Computed values

At the RPBE level, cubic CsGeCl3 [Pm-3m, no. 221] shows a cell volume per atom of 32.5 A^3/atom.
At the HSE level, Y3Sc2BN6 [P3m1] shows a calculated Eg^dir of 1.907 eV.
At the GGA-PBE level, Sn2PtS5Se [Cm] (+3% biaxial strain in the (100) plane) (remark: doubtful: the k-points may have missed a band edge, or a crossing of bands) shows a CBM effective mass of 1.17 mₑ.
According to GLLB-SC, BaSnHf2O6 [Pmm2, no. 25] (biaxial ε∥ = +1.6%, (001) plane) (remark: doubtful) has a directionally averaged hole effective mass (harmonic mean) of 1.998 mₑ.
According to GGA-PBE, WMoNbO9 [P4mm, no. 99] (in the WMoIrO9 lattice) has an electronic density of states near the Fermi level (within about 0.4 eV) of 0.318 states/eV per atom.
At the GGA-PBE level, Zr6Co6Ni17 [Fm-3m] shows a unit-cell parameter a of 11.46 Å.
At the GW (G0W0 from PBE) level, LuNbO4 [P-4m2, no. 115] (remark: doubtful: the step to a band edge, which was taken from another method's bands, may not hold here) shows a calculated bandgap energy of 1.19 eV.
According to GGA-PBEsol, HfTiN [Cmmm, no. 65] ((001) in-plane biaxial strain of +3%, no out-of-plane cell relaxation) has an electronic density of states near the Fermi level (within about 0.2 eV) of 0.474 states/eV per atom, an E(ε) − E(0) of 35.19 meV/atom and an average of the two in-plane principal stresses (tension taken as positive) of 13.15 GPa.
According to PET-MAD-S 1.6 (machine-learned potential), Zr2N [P42/mnm, no. 136] has a cell volume per atom of 16.2 A^3/atom.
According to GGA-PBE, HfN [F-43m, no. 216] (biaxial ε∥ = +2.4%, (001) plane) has an electronic density of states near the Fermi level (within about 0.2 eV) of 0.334 states/eV per atom, a Fermi velocity averaged over the Fermi surface of 7.268 10⁵ m/s, an E(ε) − E(0) of 15.64 meV/atom and an average of the two in-plane principal stresses (tension taken as positive) of 6.941 GPa.
At the GGA-PBEsol level, Co6Al2C [P4/mmm, no. 123] shows a ΔHf of -0.26 eV per atom.
According to revPBE+D3(BJ), AuIn [P4/mmm, no. 123] (uniaxially strained by +3% along [001]) has a cell volume per atom of 20.0 A^3/atom.
At the AM05 level, GePb2O6 [C2, no. 5] shows a CBM effective mass of 0.19 mₑ.
According to MACE-MPA-0 (machine-learned potential), MoFeB8 [C2/m, no. 12] (uniaxially strained by -0.75% along [010]) has a cell volume per atom of 7.9 A^3/atom.
At the GFN1-xTB (tight binding) level, rock salt AgCl [Fm-3m, no. 225] (under 2 GPa) shows a cell volume per atom of 21.1 A^3/atom. In experiments on AgCl (Fm-3m) at ambient pressure, the volume is 21.33 Å³/atom (diffraction).
At the r²SCAN level, CsRbPdBr5F [Imm2] shows a cell volume per atom of 32.0 A^3/atom.